We ran r²SCAN on Mg1 Ni1 O6 Ti2 (R3, rhombohedral) and found that its magnetic moment is 0.2 μ_B/atom.

We ran GGA-PBEsol on CdMnTe2 (Cm) (+3% uniaxial strain along [100], other dimensions held) and found that its magnetic moment is 0.0 μ_B/atom.

When C36 TiCo₂ (ε_[0001] = -2%, uniaxial) is calculated with GGA-PBEsol, the magnetic moment is 0.2 μ_B/atom.

When Eu1 N2 Sn1 (P3m1, trigonal) (ε_biax = +1.6% in the (0001) plane, all other strains zero) is calculated with GGA-PBE, the magnetic moment is 1.6 μ_B/atom.

Measurements on unstrained Fe1.5Co1.5Si (alloy, Fm-3m) find a saturation moment per atom of 1.405 μB (1.8 K, SQUID magnetometry). When Co3 Fe3 Si2 (R3m, rhombohedral) (biaxial ε∥ = -4.5%, (0001) plane) is calculated with r²SCAN, the magnetic moment is 1.4 μ_B/atom.

We ran GGA-PBE on B8 Ni6 Ta1 Zr6 (P6/m, hexagonal) and found that its magnetic moment is 0.0 μ_B/atom.

We ran r²SCAN on Al1 Bi2 Fe1 O6 (R-3, rhombohedral) and found that its magnetic moment is 0.5 μ_B/atom.

We ran PBE+U on Gd3Sc8Ru4 (Fm-3m) and found that its magnetic moment is 1.5 μ_B/atom.